Computed values

Q: What does DFT (r2SCAN) give for neutral interstitial silver in CuAg₃F₈ (space group R-3m) (calculated in a cell of 24 atoms)?
A: The maximum local spin moment is 1.060 μ_B.

Q: What does HSEsol give for Mn₅O₈ (space group R-3m)?
A: The maximum local spin moment is 4.419 μ_B.
When Mn5O8 (C2/m) is measured, the ordered moment is 2.4 μB (for Mn, 9 K, neutron powder diffraction).